formula	space group	system	experiment	method	result
Ti2PtPdSi4	Pm	-3.6% biaxial strain in the (100) plane	-	GGA-PBE	volume 15.6 A^3/atom
molybdenum(IV) selenide (MoSe₂)	-	freestanding sheet, -1.5% equibiaxial in-plane strain	-	GGA-PBE	calculated electronic band gap 1.53 eV
osmium(IV) sulfide (OsS₂)	Pnnm, orthorhombic	-	OsS2 (Pa-3): volume 14.79 Å³/atom (diffraction)	SevenNet-l3i5 (machine-learned potential)	volume 15.7 A^3/atom
Na₂TaNbO₆	Fm3̄m, cubic	uniaxial ε_[110] = +2%, ε⊥ = 0	-	BLYP	calculated smallest valence-to-conduction band gap at the same k-point 1.804 eV